DFT (PBEsol) predicts that MgZnO2 (R3m, no. 160) ((0001) biaxial strain, ε = +0.8%) (remark: without LO-TO splitting) has a highest phonon wavenumber at q = 0 (without LO–TO splitting) of 604 cm⁻¹.

HSE06@PBE predicts that hexagonal Ge2Sb2Te5 ((0001) biaxial strain, ε = -0.8%) has a calculated smallest valence-to-conduction band gap at the same k-point of 0.660 eV. When unstrained Ge2Sb2Te5 (hexagonal, P-3m1) is measured, the optical gap is 0.5 eV.

DFT (PBE) predicts that Cu2ScGaO4 (P-3m1, no. 164) (remark: doubtful) has a mh* (harmonic average over directions) of 1.249 m₀.

DFT (PBEsol) gives LuCl3 (P63/m, no. 176) (in the LaCl3 lattice) a lowest zone-centre optic mode frequency (negative when imaginary) of 36.11 cm⁻¹, an orientationally averaged electronic relative permittivity εr,∞ of 3.788, a n∞ (orientational average) of 1.946 and a birefringence (ne − no) of 0.100.

WC gives InAl2As3 (P3m1, no. 156) a volume of 24.6 Å³/atom.

DFT (PBE) gives pyrite-type PtBi2 a volume of 27.0 Å³/atom. Experimentally, it has a volume of 25.08 Å³/atom (diffraction).

DFT (PBE) predicts that Mg6ZnS7 (R-3m) has a volume of 17.6 Å³/atom.

PBEsol+D3 predicts that Al5P2As3 (R3m, no. 160) has a mh* (harmonic average over directions) of 0.301 m₀.